First-principles data

Measurements on unstrained TiAu2 (I4/mmm) find a volume of 16.74 Å³/atom (diffraction).
Q: What does HSE06 give for TiAu2 [I4/mmm] (+2.4% biaxial strain in the (100) plane)?
A: The average volume per atom is 17.1 Å^3/atom.